Within PBEsol, V2In2O7 [C2/m, No. 12] is found to have a lattice constant a of 6.320 Å, a lattice constant b of 9.147 Å, a lattice constant c of 5.136 Å and a β of the conventional cell of 99.98 °.

Within r²SCAN, Br substituting for Se (site 2 of 2) in Ag2HgSiSe3Te [Cm] (1 in 12) is found to have a lattice constant a of 8.622 Å, a lattice constant b of 8.855 Å, a lattice constant c of 7.191 Å and a change in volume per atom of 2.891 %.

Within HSE06, Pb2SO4F2 [C2/c] is found to have a lattice constant a of 14.40 Å, a lattice constant b of 4.465 Å and a lattice constant c of 8.697 Å. In experiments on it, a = 14.242 Å (single crystal, single-crystal X-ray diffraction, on the paper's own axes).

Within r²SCAN, Cu4Y [I4/mmm, No. 139] is found to have a lattice constant a of 5.817 Å, a lattice constant c of 4.508 Å, a density of 7.470 g/cm³, a mean distance to the nearest neighbour of 2.408 Å and a shortest distance between two atoms of 2.295 Å.